TiWCN in P3m1, -2% uniaxial strain along [0001] by PET-OMat-S (machine-learned potential) => volume 10 Å³/atom
mu-Ta₇Fe₆, +1.6% biaxial strain in the (0001) plane by r2SCAN meta-GGA => calculated band gap 0.0 eV
ordered W₀.₇₅Mo₀.₂₅S₂ in Imm2, -2% uniaxial strain along [100] by PBE+D3(BJ) (remark: doubtful) => electron effective mass 0.51 m_e
NaFeF3 in Cmcm, spins alternating (010) planes by PW91 => magnetic moment 0.0 μB/atom
ZrCoH₃ in Cmcm by SevenNet-l3i5 (machine-learned potential) => volume 8 Å³/atom
Li₂BiNbO₆ in R3 by DFT (PBE) => formation energy -1.9 eV/atom
MnGa₄ in Im-3m by r2SCAN meta-GGA => largest spin moment on one atom 1.778 μB [lab value: ordered moment = 0.8 μB (cubic PtHg4 type, for Mn, 1.5 K, neutron powder diffraction)]
PbOSe in P213 by SevenNet-l3i5 (machine-learned potential) (remark: without LO-TO splitting) => highest zone-center phonon 295 cm-1
Al2AsSb in R3m, -4.5% uniaxial strain along [0001] by DFT (PBEsol) => mean transverse strain 1.107 %
orthorhombic Mo₂C, +1% biaxial strain in the (001) plane by DFT-LDA => lattice constant a 4.736 Å, lattice constant b 6.027 Å, lattice constant c 5.108 Å, density 9.290 g/cm³, mean distance to the nearest neighbour 2.074 Å, shortest distance from C to its first shell of neighbours 2.074 Å [lab value: Mo2C (orthorhombic beta phase, Pbcn): a = 4.733, b = 6.029, c = 5.205 Å (300 K, Pbcn setting, powder XRD, on the paper's own axes); unstrained Mo2C (β, orthorhombic, Pbcn): density = 9.18 g/cm³]
CoMn3Te4 in P-3m1 by DFT (PBEsol) (remark: not the ground state) => volume 19 Å³/atom
HfV₅CN₅ in P3m1, -1.2% biaxial strain in the (0001) plane by MACE-MPA-0 (machine-learned potential) => volume 9 Å³/atom
ordered In₁.₅Al₀.₅O₃ in R3 by mBJ => calculated smallest direct gap 3.468 eV
InAlPSb in P3m1 by LAK => calculated band gap 0.0 eV
In2Ga2AlAs5 in Cm by MACE-MPA-0 (machine-learned potential) => volume 26 Å³/atom
Ru₂IrNi in P2/m, at 5 GPa by PET-OMat-S (machine-learned potential) => volume 13 Å³/atom
SrCaRu2O6 in Imm2 by DFT-LDA => magnetic moment 0.1 μB/atom
ordered Ge₀.₉Si₀.₁ in I-4m2, -2.4% biaxial strain in the (001) plane by Tersoff (force field) => energy relative to the unstrained cell 12.89 meV/atom, mean in-plane stress, positive in tension -3.947 GPa
cubic NaTaO3 in Pm-3m by DFT (PBE) => volume 13 Å³/atom [lab value: volume = 12.15 Å³/atom (diffraction)]
Ba₈P₄OH₂ in I4/mmm by MACE-MPA-0 (machine-learned potential) => volume 30 Å³/atom
Ga5AsSb4 in I-4m2, +1% biaxial strain in the (110) plane by DFT (PBE) => strain normal to the (110) plane -0.859 %
LaPd3B in Pm-3m, at 16 GPa by DFT (PBE) => density of states within about 0.2 eV of the Fermi level 0.892 states/eV per atom
MoReS₆ in P4/m, at 2 GPa by DFT (PBEsol) => density of states within about 0.2 eV of the Fermi level 0.355 states/eV per atom
Bi₂Te₃, isolated sheet, +3% uniaxial strain along a shortest lattice vector, other dimensions held by DFT (PBEsol) => ionization potential 5.5 eV
MnO in I-4m2 by DFT (PBE) => volume 13 Å³/atom [lab value: MnO (Fm-3m): volume = 10.98 Å³/atom (diffraction)]
Nb₂W₃C₂N₃ in Pm, +2% biaxial strain in the (010) plane by DFT (PBEsol) => density of states within about 0.2 eV of the Fermi level 0.167 states/eV per atom
Al₄TeSeS₂, isolated sheet by HSE06@PBE => calculated smallest direct gap 2.125 eV
In₄Te₃ in R-3m by optB88-vdW => volume 32 Å³/atom [lab value: In4Te3 (Pnnm): volume = 31.62 Å³/atom (diffraction)]
Fe₂V₃NiO₈ in Cm by PBE+U => magnetic moment 0.1 μB/atom
KSrHfBiO₆ in F-43m, +0.75% biaxial strain in the (001) plane by r2SCAN meta-GGA (remark: doubtful) => electron effective mass 0.36 m_e
FeCoNi in P3m1 by DFT (PBE) => volume 11 Å³/atom
Cu₂NiSn in Pm, -1% uniaxial strain along [100] by MACE-MPA-0 (machine-learned potential) => volume 14 Å³/atom [lab value: unstrained Cu2NiSn (Fm-3m): volume = 13.26 Å³/atom (diffraction)]